DFT results

- PCl$_9$ (space group C2, No. 5): r²SCAN+D4 cell volume per atom 31.0 A^3/atom
- KNaSe (space group Pnma): HSE06 cell volume per atom 28.2 A^3/atom [measured: volume 28.00 Å³/atom (diffraction)]